Computed values

NdGa2Sb in P4/mmm
functional: DFT-r2SCAN
ΔHf: -0.6 eV/atom

ordered Mg0.5Cd0.25Zn0.25S in P1
functional: PET-OMat-S (machine-learned potential)
ΔHf: -1.1 eV/atom

TiSnPtSe6 in Cm
functional: mBEEF
computed electronic band gap: 0.9 eV

Y2Co2In in Immm
functional: PET-OMat-S (machine-learned potential)
ΔHf: -0.3 eV/atom

CsGeO6Cl in P312, under uniaxial strain of -0.8% in the [11-20] direction
functional: r²SCAN0
computed Eg^dir: 5.499 eV

WPt4S7Se3 in P3m1
functional: PET-OMat-S (machine-learned potential)
remark: doubtful: it includes the strain energy of another functional's geometry
ΔHf: -0.3 eV/atom

ordered KTa0.75Nb0.25O3 in Im-3m, +2% biaxial strain parallel to (111)
functional: r²SCAN-L
computed electronic band gap: 2.0 eV

SrPd2SnP in I4mm, +2.4% (001) biaxial strain, out-of-plane dimension fixed
functional: DFT-PBEsol
computed electronic band gap: 0.0 eV

ordered GaSb0.5As0.5 in Cmmm
functional: M11
remark: doubtful: a label or description may not fit the structure that was computed
computed electronic band gap: 4.6 eV
expt.: GaSb0.5As0.5 (alloy, F-43m): band gap = 0.81 eV

Sc2ZrAs3 in I4/mmm
functional: DFT (LDA)
density of states N(E) averaged over approximately EF ± 0.2 eV: 0.308 states/eV per atom

Hg2Cd5S4Se3 in R3m, keeping the Hg2Zn5S4Se3 lattice
functional: DFT-HSE06
computed electronic band gap: 1.2 eV

BeZn6Se7 in R3m
functional: DFT-r2SCAN
second-order elastic constant C13: 38.33 GPa
second-order elastic constant C33: 128.9 GPa
second-order elastic constant C44: 27.97 GPa
Voigt-Reuss-Hill Poisson ratio ν_VRH: 0.295
longitudinal wave velocity of the polycrystalline aggregate: 4.602 km s⁻¹
vt (polycrystal): 2.481 km s⁻¹

tetragonal MoB
functional: r²SCAN+rVV10
ΔHf: -0.5 eV/atom
expt.: formation enthalpy = -103.9 kJ/mol, or -0.5384 eV/atom (powder, 298 K)

gamma-Si3N4, ε = +1.6% along [110], all other strain components zero
functional: r²SCAN0
computed electronic band gap: 5.7 eV
expt.: unstrained Si3N4 (Fd-3m): band gap = 5.05 eV

Ba3ScAlO6 in Cmcm
functional: rigid-ion Morse (force field)
atomic volume: 16 Å³/atom

Ta2GaSe2 in R-3m
functional: optB88-vdW
remark: doubtful: it includes the strain energy of another functional's geometry
ΔHf: -0.4 eV/atom

La6MoO12 in R-3
functional: DFT-PBEsol
bulk modulus K: 132 GPa

WAg in Pm-3m
functional: DFT-PBEsol
atomic volume: 16 Å³/atom

NbFeIrNi in Pmmm
functional: PET-OMat-S (machine-learned potential)
arithmetic mean of the Voigt and Reuss shear moduli: 108.1 GPa
VRH-averaged elastic modulus E: 274.4 GPa
Voigt-Reuss-Hill Poisson ratio ν_VRH: 0.270
longitudinal wave velocity of the polycrystalline aggregate: 5.293 km s⁻¹
vt (polycrystal): 2.972 km s⁻¹
Debye temperature (elastic): 412.9 K

RhCo5 in C2/m
functional: DFT-PBEsol
net spin moment: 1.5 μ_B/atom

SnTaPt2Se8 in P2/m
functional: r²SCAN+rVV10
density of states N(E) averaged over approximately EF ± 0.4 eV: 0.245 states/eV per atom
arithmetic mean of the Voigt and Reuss shear moduli: 20.46 GPa
VRH-averaged elastic modulus E: 51.87 GPa
Voigt-Reuss-Hill Poisson ratio ν_VRH: 0.268

CdSiN2 in I-42d, +2.4% biaxial strain parallel to (001)
functional: GLLB-SC
computed Eg^dir: 3.355 eV

CoBiS3 in C2/m
functional: LAK
computed Eg^dir: 0.964 eV

ordered NiGe1.5Si0.5 in Aem2
functional: DFT-PBEsol
density of states N(E) averaged over approximately EF ± 0.4 eV: 0.355 states/eV per atom

TaAlGe in Cmcm
functional: DFT (LDA)
computed electronic band gap: 0.0 eV

Ba2YAuO6 in P4/mmm, P4/mmm ordering, 67% unlike pairs
functional: TASK
remark: doubtful
density of states N(E) averaged over approximately EF ± 0.4 eV: 0.662 states/eV per atom

CaPbTeO6 in P312, keeping the SrPbTeO6 lattice
functional: DFT-HSE06
electron band mass: 0.41 m0

LiCdInSe3 in Cm, +3% (010) biaxial strain, out-of-plane dimension fixed
functional: DFT-PBEsol
electron band mass: 0.14 m0

TaMoN in P4/nmm, +2% uniaxial strain along [001], other dimensions held
functional: DFT-r2SCAN
spectral reflectance at 589 nm: 51.01 %
optical constant n at 589 nm: 3.619
extinction coefficient k at 589 nm: 2.866
optical constant n at 193 nm: 1.511
extinction coefficient k at 193 nm: 2.620

CaLa2HfO6 in R-3
functional: MS2
computed Eg^dir: 4.822 eV

HfSnGe2O8 in C2/m
functional: WC
remark: doubtful: it includes the strain energy of another functional's geometry
ΔHf: -2.1 eV/atom

MoRuCo in P63/mmc, under uniaxial strain of +0.75% in the [1-100] direction
functional: DFT-r2SCAN
a: 4.174 Å
length of lattice vector c: 5.221 Å
volumetric mass density: 10.84 g/cm³
mean distance to the closest neighbouring atom: 2.469 Å
d_min(Ru–first shell): 2.611 Å
distance from ruthenium to the furthest atom in its first coordination sphere: 2.748 Å